Within vdW-DF3-opt2, rhombohedral ZnAl2C in R-3m is found to have a N(E) within ~0.2 eV of EF of 0.250 states/eV per atom and an avg. Fermi velocity vF of 5.702 10⁵ m/s. Within DFT-HSE06, orthorhombic Be2Zn2STe3 in Pmm2 is found to have a theoretical min. direct gap of 2.381 eV and a median optical transition energy of 6.153 eV. SmRh3B in Pm-3m was studied in DFT-PBEsol, where its incompressibility equals 188 GPa. monoclinic Pb5SnTe6 in C2/m was studied in GFN1-xTB (tight binding), where its atomic volume equals 29.2 Å3/atom. Within N12-SX, α-MoB2 in P6/mmm is found to have a theoretical band gap Eg of 0.00 eV. Experimentally, it has a band gap of 0 eV (hexagonal, metallic, no gap). orthorhombic-I ZrO2 in Pbca (biaxially strained by +1.6% in the (001) plane, cell otherwise fixed) was studied in r2SCANh, where its theoretical min. direct gap equals 5.165 eV. In the lab, unstrained ZrO2 (monoclinic, P21/c) shows a smallest direct gap of 5.3 eV (electron energy loss spectroscopy). Within DFT-r2SCAN, rhombohedral Ag3GeF7 in R3m (in the unit cell of Ag3TiF7) (remark: doubtful) is found to have a harmonic average of the effective mass of holes over crystal directions of 3.498 m_e. orthorhombic LiMgFeO3 in Imm2 (+1.5% strain along [001], no Poisson relaxation) was studied in DFT-PBEsol (remark: doubtful: it relaxed to a cell whose proportions differ from the given one's by over 8%), where its average electron effective mass equals 2.81 m_e. Within DFT-PBEsol, tetragonal GaBSi4As2 in I-4 (in the unit cell of GaBSi4P2) is found to have a N(E) within ~0.2 eV of EF of 0.054 states/eV per atom. cubic Ag3PO4 (biaxially strained by +2.25% in the (001) plane, cell otherwise fixed) was studied in PBE0, where its theoretical band gap Eg equals 2.47 eV. cubic NbCo2Ge in Fm-3m was studied in DFT (LDA), where its net spin moment equals 0.35 Bohr magnetons per atom. Within rVV10, monoclinic C18H8Se4 in P2_1/c is found to have a harmonic average of the effective mass of holes over crystal directions of 1.090 m_e, a Voigt–Reuss–Hill shear modulus of 5.50 GPa, a Young's modulus E in the Hill approximation of 14.55 GPa and a Hill-averaged Poisson ratio of 0.323.